Calculated properties

ScZnGaSi in No. 47; MACE-MPA-0 (machine-learned potential) (remark: without LO-TO splitting); highest phonon wavenumber at q = 0 (without LO–TO splitting): 284 cm⁻¹
CuHg2GaTe3S in Cm, +3.6% biaxial strain in the (001) plane; r²SCAN (remark: without LO-TO splitting); highest phonon wavenumber at q = 0 (without LO–TO splitting): 277 cm⁻¹
L11 PtCu in No. 166, +1.5% (11-20) biaxial strain; PBEsol (remark: without LO-TO splitting); highest phonon wavenumber at q = 0 (without LO–TO splitting): 226 cm⁻¹
SnTaGe2 in No. 26; HSE06 (remark: without LO-TO splitting); highest phonon wavenumber at q = 0 (without LO–TO splitting): 253 cm⁻¹
cubic Pt3Al, under uniaxial strain of -0.75% in the [111] direction; MACE-MPA-0 (machine-learned potential) (remark: without LO-TO splitting); highest phonon wavenumber at q = 0 (without LO–TO splitting): 197 cm⁻¹
Ca2La2Ru in No. 123; vdW-DF-C09 (remark: without LO-TO splitting); highest phonon wavenumber at q = 0 (without LO–TO splitting): 214 cm⁻¹
MgZn4S3Te2 in No. 160; r²SCAN (remark: without LO-TO splitting); highest phonon wavenumber at q = 0 (without LO–TO splitting): 338 cm⁻¹
Mg2LaZn2 in No. 139; LDA (remark: without LO-TO splitting); highest phonon wavenumber at q = 0 (without LO–TO splitting): 274 cm⁻¹
HfZrS2Se2 in No. 8, under uniaxial strain of +1% in the [010] direction; rVV10 (remark: without LO-TO splitting); highest phonon wavenumber at q = 0 (without LO–TO splitting): 290 cm⁻¹
CaNi4O8 in R-3m; PBEsol (remark: without LO-TO splitting); highest phonon wavenumber at q = 0 (without LO–TO splitting): 608 cm⁻¹
Sr2AlSbO6 in No. 87; HSE06 (remark: without LO-TO splitting); highest phonon wavenumber at q = 0 (without LO–TO splitting): 828 cm⁻¹
Hf2VCN2 in No. 44; SevenNet-l3i5 (machine-learned potential) (remark: not the ground state; without LO-TO splitting); highest phonon wavenumber at q = 0 (without LO–TO splitting): 588 cm⁻¹
TiPdRhGa in I-4m2; PET-OMAD-S (machine-learned potential) (remark: without LO-TO splitting); highest phonon wavenumber at q = 0 (without LO–TO splitting): 247 cm⁻¹
Ti2MoAl in No. 123; PET-OMAD-S (machine-learned potential) (remark: without LO-TO splitting); highest phonon wavenumber at q = 0 (without LO–TO splitting): 313 cm⁻¹
MgGeP2O8 in No. 12; SevenNet-0 (machine-learned potential) (remark: without LO-TO splitting); highest phonon wavenumber at q = 0 (without LO–TO splitting): 1182 cm⁻¹
Sn4GeS4Se6 in No. 156; PET-OMAD-S+D3(BJ) (machine-learned potential) (remark: doubtful: it relaxed to a cell whose proportions differ from the given one's by over 8%; without LO-TO splitting); highest phonon wavenumber at q = 0 (without LO–TO splitting): 326 cm⁻¹
Pd9InSb2 in No. 164, +6.75% [0001]/[1-100] shear strain; r²SCAN (remark: without LO-TO splitting); highest phonon wavenumber at q = 0 (without LO–TO splitting): 207 cm⁻¹
AlBN2 in No. 115, at 2.5 GPa; r²SCAN (remark: without LO-TO splitting); highest phonon wavenumber at q = 0 (without LO–TO splitting): 1096 cm⁻¹
CaPt2P4 in No. 139; PBEsol (remark: without LO-TO splitting); highest phonon wavenumber at q = 0 (without LO–TO splitting): 565 cm⁻¹
Cu2HgSiSe2Te2 in No. 42; PBEsol (remark: without LO-TO splitting); highest phonon wavenumber at q = 0 (without LO–TO splitting): 372 cm⁻¹
α-nitrogen (N); HSE06+D3 (remark: without LO-TO splitting); highest phonon wavenumber at q = 0 (without LO–TO splitting): 2557 cm⁻¹ [experimental value: highest zone-centre phonon 2328 cm⁻¹ (Raman)]
B3Al2P2Sb3 in No. 160; HSE06 (remark: without LO-TO splitting); highest phonon wavenumber at q = 0 (without LO–TO splitting): 695 cm⁻¹
MnFeGa2 in No. 225, constrained to the MnFeAl2 lattice; PET-OMat-S (machine-learned potential) (remark: without LO-TO splitting); highest phonon wavenumber at q = 0 (without LO–TO splitting): 262 cm⁻¹
Mg2STe in No. 156; HSE06 (remark: without LO-TO splitting); highest phonon wavenumber at q = 0 (without LO–TO splitting): 368 cm⁻¹